Crystal; Symmetry; System; Theory; Remark; Result; experiment
Cd3ZnS3Se; Pm; +2.25% axial strain along [010] at fixed cross-section; r2SCAN meta-GGA; -; effective mass of electrons 0.15 m0; -
SnGe4Se3Te2; R3m; -; DFT (PBEsol); doubtful: the gap is so narrow that the bands may be inverted; effective mass of electrons 0.14 m0; -
ScCuS2; P3m1; -; r2SCAN meta-GGA; -; directionally averaged hole effective mass (harmonic mean) 0.569 m0; -
h-BN; P63/mmc; +1% biaxial strain in the (0001) plane; GW (G0W0@PBE); -; theoretical lowest direct bandgap 5.005 eV; BN (hexagonal (layered), P63/mmc): smallest direct gap = 6.42 eV (film, 300 K, photocurrent excitation spectroscopy)
SiSn; R3m; -; revTPSS; -; mean density of states in a window of roughly ±0.2 eV centred on E_F 0.109 states/eV per atom; -
CsCl-type cobalt monoaluminide; -; -; DFT (PBE); -; B_0 179 GPa; bulk modulus = 162 GPa (CsCl type)
Mo2SeTe3; -; free-standing 2D crystal; DFT (PBE); -; "unit cell dimension a 3.494 Å; lattice parameter b 6.045 Å; average nearest-neighbor distance 2.641 Å; separation of the outermost nuclei along the surface normal 3.697 Å"; -
ScTeCl; -; free-standing 2D crystal; r2SCAN meta-GGA; -; VBM depth below vacuum 7.25 eV; -
Zn2SSe; P3m1; -; HSE06@PBE; -; theoretical energy gap 2.50 eV; -
elemental silver; -; -; DFT (PBEsol); -; "ν_VRH 0.364; longitudinal sound velocity v_l (polycrystalline) 3.938 km/s; polycrystalline transverse sound velocity 1.820 km/s; θ_D from elastic constants 239.2 K"; Poisson's ratio = 0.37 (fcc, annealed), longitudinal speed of sound = 3650 m/s (298 K), transverse speed of sound = 1590 m/s (from measured elastic properties), Debye temperature = 225 K (fcc, bulk value)
HfZr2SnO8; Amm2; -; DFT (PBEsol); -; atomic volume 11.1 Å³/atom; -
EuZnF4; Cmcm; -; PBE+U; -; magnetization M 1.17 μB/atom; -